Simulation summary

Calculations on an aluminum antimonide(110) slab (space group F-43m, No. 216) (8.8-Å-thick slab) with HSE06 hybrid DFT yield an electron affinity of 3.93 eV. Experimentally, it has an electron affinity of 3.6 eV ((110) face, photoelectric threshold minus the band gap).

With DFT (PBE), we obtain for Y2In2Al3GaO12 (space group R3) (remark: doubtful: it includes the strain energy of another functional's geometry) a ΔH<sub>f</sub> of -2.49 eV/atom.